First-principles data

| Formula | Space group | Functional | V/N [Å3/atom] | lab value |
|---|---|---|---|---|
| K2Cr2O7 | Cm | r2SCAN | 17.4 | K2Cr2O7 (P-1): volume 16.42 Å³/atom (diffraction) |
| NaInCl2 | P4/mmm | r2SCAN+rVV10 | 27.8 | - |